Formula; Space group; Case; experimental value; Functional; Remark; Result
Ca2Sb2S5; P21/c, no. 14; S-site F (F_S), Wyckoff position 4e at (0.5, 0.01, 0.65); -; DFT-HSE06; -; "transition level above valence band (+1/-1) 1.22 eV; transition level below conduction band (+1/-1) 0.92 eV"
emplectite (BiCuS2); -; -; volume 21.81 Å³/atom (diffraction); r2SCAN+rVV10; -; volume 21.6 Å³/atom
Cu2GaBS4; I-4; F on S's site; -; r2SCAN with HSE06 band edges; further charges may be stable; emission width at 300 K (electron capture at charge +1) 0.56 eV
PrHo3S6; P21/m; Ho vacancy, site 2e at 0.44 0.25 0.33; -; r2SCAN with HSE06 band edges; "further charges may be stable; 4f levels left out"; "transition level above valence band (+2/+1) 0.03 eV; transition level below conduction band (+2/+1) 1.77 eV; transition level above valence band (+1/-1) 0.75 eV; transition level below conduction band (+1/-1) 1.04 eV; transition level above valence band (-1/-3) 1.03 eV; transition level below conduction band (-1/-3) 0.76 eV"
BaMgAsF; P4/nmm; interstitial H, in the growth that favours it most; -; r2SCAN with HSE06 band edges; -; formation energy with Fermi level in mid gap 1.57 eV
AgScSe2; P-3m1, no. 164; Sc-site Mg (Mg_Sc), at the defect's most favorable μ limit; -; r2SCAN with HSE06 band edges; -; "formation energy with Fermi level at valence band top (charge 0) 0.73 eV; formation energy with Fermi level at valence band top (charge -1) 0.74 eV"
La2Te (001) surface; I4/mmm, no. 139; top layer La, then Te; -; r2SCAN+rVV10; -; tensile surface stress averaged over directions -1.0 N/m
wurtzite-derived MgGeN2; -; N-site C (C_N), on the 4a site, fractional coordinates 0.1, 0.14, 0.41; -; r2SCAN with HSE06 band edges; -; "zero phonon line (electron capture at charge 0) 2.14 eV; relaxation energy (electron capture at charge 0) 0.59 eV; mean phonon energy (electron capture at charge 0) 65 meV; lower bound on the Huang Rhys factor (electron capture at charge 0) 9.2; classical barrier to nonradiative capture (electron capture at charge 0) 1.01 eV; emission peak if radiative (electron capture at charge 0) 1.55 eV"
Sr2V0.267Fe0.733O4; I4/mmm, no. 139; random solid solution; -; r2SCAN+U; -; volume 13.3 Å³/atom
HgCd4O5 (31-2) surface; C2/m, no. 12; top layer HgCd4O5, then HgCd4O5; -; DFT-r2SCAN; -; tensile surface stress averaged over directions 2.3 N/m
Ba2MgO3 (010) surface; C2/c, no. 15; top layer 2 Ba, then 2 O, from the bulk band edges; -; DFT-r2SCAN; -; electron affinity -0.98 eV
ScIr3Si7 (11-23) surface; R-3c, no. 167; top layer Si, then 2 Si; -; DFT-r2SCAN; -; work function 4.90 eV
TiCu4; Pnma; neutral Ti vacancy, Ti-rich; -; DFT-r2SCAN; -; "unrelaxed formation energy 2.41 eV; change of net moment 0.0 μB"
Ba5Bi3O; I4/mcm; (001) surface, ending in 1.5 Ba (out of 2 Ba) over BiO, from the bulk band edges; -; DFT-HSE06; -; ionization potential 2.63 eV
ZnMo2O7; P21, no. 4; O vacancy (V_O), under growth conditions most conducive to the defect, on the 2a site at (0.25, 0.79, 0.41); -; r2SCAN with HSE06 band edges; From another starting structure this defect rearranged the whole cell, so a lower form exists, its energies are upper limits, and its levels may be wrong; "formation energy with Fermi level at valence band top (charge +2) -3.47 eV; formation energy with Fermi level at valence band top (charge +1) -0.61 eV; formation energy with Fermi level at valence band top (charge 0) 2.88 eV"
KBi2CuS4; Cmc21, no. 36; K antisite on the Cu site (K_Cu); -; r2SCAN with HSE06 band edges; -; "unpaired electrons (charge +1) 1; unpaired electrons (charge 0) 0.00"